Task: estimate the PBE+D3(BJ) result for stannous oxide (SnO) in Pmn2_1, orthorhombic (+1% equibiaxial strain in (010)).
Answer: lattice parameter a 3.384 Å, cell parameter along the b axis 5.698 Å, lattice constant c 3.906 Å, mass per unit volume 5.940 g/cm3, mean nearest-neighbour (NN) spacing 2.150 Å and shortest O nearest-neighbour distance 2.150 Å
Experiment gives unstrained SnO (tetragonal, PbO (red) type, P4/nmm) a density of 6.25 g/cm³.

Q: What does DFT (r2SCAN) give for tetragonal calcium dichloride (at 6 gigapascals)?
A: The lattice parameter a is 6.123 Å, the lattice constant c is 4.027 Å, the mass per unit volume is 2.441 g/cm3, the mean nearest-neighbour (NN) spacing is 2.609 Å, the shortest Cl nearest-neighbour distance is 2.609 Å and the first-shell Cl bond distance (max.) is 2.648 Å.
In experiments on CaCl2 (hydrophilite, Pnnm) at ambient pressure, the density is 2.152 g/cm³ (288 K).

Q: What does DFT (PBEsol) give for L12 ScPt3 in Pm-3m, cubic?
A: The lattice parameter a is 3.948 Å, the mass per unit volume is 17.01 g/cm3 and the mean nearest-neighbour (NN) spacing is 2.791 Å.
Experimentally, ScPt3 (Pm-3m) has a = 3.954 Å (diffraction).

Q: What does DFT (PBE) give for Tm2NiAl12 in P4/nbm?
A: The lattice parameter a is 5.855 Å and the lattice constant c is 16.18 Å.

Q: What does DFT (PBEsol) give for Ta2MoCo9 in R-3m (-1.6% uniaxial strain along [0001])?
A: The lattice parameter a is 5.084 Å, the lattice constant c is 18.12 Å, the mass per unit volume is 12.13 g/cm3, the mean nearest-neighbour (NN) spacing is 2.444 Å, the shortest Mo nearest-neighbour distance is 2.509 Å and the first-shell Mo bond distance (max.) is 2.542 Å.

Q: What does DFT (PBE) give for Dy2FeSbAs in Cmcm, orthorhombic?
A: The lattice parameter a is 4.454 Å, the cell parameter along the b axis is 7.651 Å and the lattice constant c is 13.20 Å.

Q: What does DFT (r2SCAN) give for an ultrathin sheet of ordered Sn0.5Ge0.5HfO3?
A: The lattice parameter a is 5.325 Å, the mean nearest-neighbour (NN) spacing is 2.043 Å, the thickness between the outermost atoms is 4.247 Å, the shortest Ge nearest-neighbour distance is 1.986 Å and the first-shell Ge bond distance (max.) is 1.986 Å.

Task: estimate the DFT (PBEsol) result for Ta2NbGe3Si3 in C2 (+1% uniaxial strain along [100]).
Answer: lattice parameter a 4.898 Å, cell parameter along the b axis 8.396 Å, lattice constant c 6.641 Å, mass per unit volume 9.204 g/cm3, mean nearest-neighbour (NN) spacing 2.599 Å and shortest Ge nearest-neighbour distance 2.604 Å

Task: estimate the DFT (PBEsol) result for Ta3Nb3C2N4 in Cm (at 5 GPa).
Answer: lattice parameter a 12.04 Å, cell parameter along the b axis 2.982 Å, lattice constant c 7.482 Å, mass per unit volume 11.95 g/cm3, mean nearest-neighbour (NN) spacing 2.176 Å and shortest Nb nearest-neighbour distance 2.161 Å

Q: What does DFT (PBE) give for titanium carbide (Ti8C5) in R-3m, rhombohedral (at 8 gigapascals)?
A: The lattice parameter a is 6.054 Å, the lattice constant c is 14.62 Å, the mass per unit volume is 4.755 g/cm3, the mean nearest-neighbour (NN) spacing is 2.095 Å, the shortest Ti nearest-neighbour distance is 2.086 Å and the first-shell Ti bond distance (max.) is 2.135 Å.
Experimentally, Ti8C5 (trigonal ordered, R-3m) at ambient pressure has a = 6.115, c = 14.9 Å.

Q: What does DFT (LDA) give for ordered Hf0.5Zr0.5N in P4/mmm, tetragonal?
A: The lattice parameter a is 3.179 Å, the lattice constant c is 4.501 Å, the mass per unit volume is 10.87 g/cm3 and the mean nearest-neighbour (NN) spacing is 2.248 Å.

Q: What does DFT (PBE) give for ordered LiTa0.5Nb0.5O3 in R3, rhombohedral (+0.75% equibiaxial strain in (0001))?
A: The lattice parameter a is 5.289 Å, the lattice constant c is 14.42 Å, the mass per unit volume is 5.470 g/cm3, the mean nearest-neighbour (NN) spacing is 1.967 Å, the shortest Li nearest-neighbour distance is 2.160 Å and the first-shell Li bond distance (max.) is 2.347 Å.

Q: What does DFT (PBE) give for erbium nickel phosphide (ErNi4P2) in P4_2/mnm, tetragonal?
A: The lattice parameter a is 7.053 Å and the lattice constant c is 3.595 Å.

Task: estimate the DFT (PBE) result for ordered CdS0.6Se0.2Te0.2 in Imm2, orthorhombic (at 8 gigapascals).
Answer: lattice parameter a 4.190 Å, cell parameter along the b axis 4.190 Å, lattice constant c 28.81 Å, mass per unit volume 5.679 g/cm3 and mean nearest-neighbour (NN) spacing 2.514 Å

Q: What does DFT (PBE) give for lithium bismuth sulfide (LiBiS2) in P4/mmm, tetragonal (+0.75% equibiaxial strain in (001))?
A: The lattice parameter a is 4.036 Å, the lattice constant c is 5.438 Å, the mass per unit volume is 5.250 g/cm3, the mean nearest-neighbour (NN) spacing is 2.719 Å, the shortest S nearest-neighbour distance is 2.719 Å and the first-shell S bond distance (max.) is 2.854 Å.

Task: estimate the DFT (PBE) result for dysprosium iron carbide (DyFe4C4) in P4_2/n, tetragonal.
Answer: lattice parameter a 6.969 Å and lattice constant c 3.585 Å

Q: What does DFT (PBEsol) give for ordered Hf0.5Ti0.5N in P4/mmm, tetragonal (uniaxially strained by +0.8% along [110])?
A: The lattice parameter a is 3.104 Å, the lattice constant c is 4.361 Å, the mass per unit volume is 10.05 g/cm3, the mean nearest-neighbour (NN) spacing is 2.180 Å, the shortest N nearest-neighbour distance is 2.180 Å and the first-shell N bond distance (max.) is 2.205 Å.

Q: What does DFT (PBEsol) give for ordered In0.5Ga0.5N in P3m1, trigonal?
A: The lattice parameter a is 3.354 Å, the lattice constant c is 5.500 Å, the mass per unit volume is 6.589 g/cm3 and the mean nearest-neighbour (NN) spacing is 1.994 Å.

Task: estimate the DFT (PBE) result for Nb3B4 in Immm (-3% biaxial strain in the (001) plane).
Answer: lattice parameter a 3.054 Å, cell parameter along the b axis 3.208 Å, lattice constant c 14.38 Å, mass per unit volume 7.588 g/cm3, mean nearest-neighbour (NN) spacing 2.042 Å and shortest Nb nearest-neighbour distance 2.349 Å
Experiment gives Nb3B4 (Immm) a = 3.137, b = 3.305, c = 14.82 Å (diffraction, on the paper's own axes). Experiment gives unstrained Nb3B4 (orthorhombic, Immm) a density of 7.28 g/cm³ (theoretical density).

Q: What does DFT (PBE) give for the Y-Ni-Ga compound Y5Ni5Ga in Cmcm, orthorhombic?
A: The lattice parameter a is 3.946 Å, the cell parameter along the b axis is 10.09 Å and the lattice constant c is 21.58 Å.

Q: What does DFT (PBE) give for lanthanum yttrium lutetium oxide (La2Y3LuO9) in Cm, monoclinic?
A: The lattice parameter a is 14.32 Å, the cell parameter along the b axis is 3.583 Å, the lattice constant c is 8.802 Å, the mass per unit volume is 6.454 g/cm3, the mean nearest-neighbour (NN) spacing is 2.286 Å and the cell angle beta (conventional cell) is 100.4 °.

Q: What does DFT (PBE) give for YScSi2O7 in C2, monoclinic (+2% equibiaxial strain in (001))?
A: The lattice parameter a is 6.885 Å, the cell parameter along the b axis is 8.951 Å, the lattice constant c is 4.648 Å, the mass per unit volume is 3.586 g/cm3, the mean nearest-neighbour (NN) spacing is 1.747 Å and the shortest Si nearest-neighbour distance is 1.643 Å.

Q: What does DFT (PBE) give for lithium mercury phosphide (LiHgP) in F-43m, cubic (+1% equibiaxial strain in (111))?
A: The lattice parameter a is 6.189 Å, the mass per unit volume is 6.682 g/cm3, the mean nearest-neighbour (NN) spacing is 2.661 Å, the shortest Hg nearest-neighbour distance is 2.665 Å, the first-shell Hg bond distance (max.) is 2.685 Å and the relative change in the (111) interplanar spacing is -0.571 %.

Task: estimate the DFT (PBE) result for Ti2Co12P7 in P-6.
Answer: lattice parameter a 8.851 Å and lattice constant c 3.489 Å

Task: estimate the DFT (PBE) result for cobalt metal (Co) in Fd-3m, cubic.
Answer: lattice parameter a 6.512 Å, mass per unit volume 8.504 g/cm3 and mean nearest-neighbour (NN) spacing 2.435 Å
When Co (α) is measured, the density is 8.9 g/cm³ (293 K).

Q: What does DFT (PBE) give for ordered Sc0.25In0.5Al0.25N in P4mm, tetragonal (uniaxially strained by +2.4% along [110])?
A: The lattice parameter a is 3.246 Å, the lattice constant c is 8.984 Å, the mass per unit volume is 6.277 g/cm3, the mean nearest-neighbour (NN) spacing is 2.118 Å, the shortest Sc nearest-neighbour distance is 2.056 Å and the first-shell Sc bond distance (max.) is 2.381 Å.

Task: estimate the DFT (PBE) result for WMo5N6 in C2/m.
Answer: lattice parameter a 12.45 Å, cell parameter along the b axis 2.863 Å, lattice constant c 7.553 Å, mass per unit volume 10.24 g/cm3, mean nearest-neighbour (NN) spacing 2.172 Å and cell angle beta (conventional cell) 115.7 °

Task: estimate the DFT (PBEsol) result for an ultrathin sheet of elemental antimony (Sb).
Answer: lattice parameter a 4.338 Å, cell parameter along the b axis 4.660 Å, mean nearest-neighbour (NN) spacing 2.826 Å and thickness between the outermost atoms 2.802 Å

Q: What does DFT (PBE) give for the Y-Ni-Ga-Al compound YNi4Ga4Al4 in I4/mmm, tetragonal?
A: The lattice parameter a is 8.616 Å and the lattice constant c is 5.070 Å.

Task: estimate the DFT (r2SCAN) result for tungsten trisulphide (WS3) in Pm-3m, cubic (-2.4% equibiaxial strain in (111)).
Answer: lattice parameter a 4.638 Å, mass per unit volume 4.670 g/cm3, mean nearest-neighbour (NN) spacing 2.319 Å, shortest W nearest-neighbour distance 2.319 Å, first-shell W bond distance (max.) 2.319 Å and relative change in the (111) interplanar spacing 2.885 %

Task: estimate the DFT (PBE) result for TiCoSi in P-62m (-1.2% biaxial strain in the (11-20) plane).
Answer: lattice parameter a 5.983 Å, lattice constant c 3.668 Å, mass per unit volume 5.845 g/cm3, mean nearest-neighbour (NN) spacing 2.397 Å, shortest Ti nearest-neighbour distance 2.549 Å and first-shell Ti bond distance (max.) 3.119 Å

Q: What does DFT (PBE) give for AsTaTe4 in Cmmm, orthorhombic (at 0.5 gigapascals)?
A: The lattice parameter a is 9.620 Å, the cell parameter along the b axis is 9.742 Å, the lattice constant c is 3.960 Å, the mass per unit volume is 6.858 g/cm3, the mean nearest-neighbour (NN) spacing is 2.783 Å and the shortest As nearest-neighbour distance is 2.842 Å.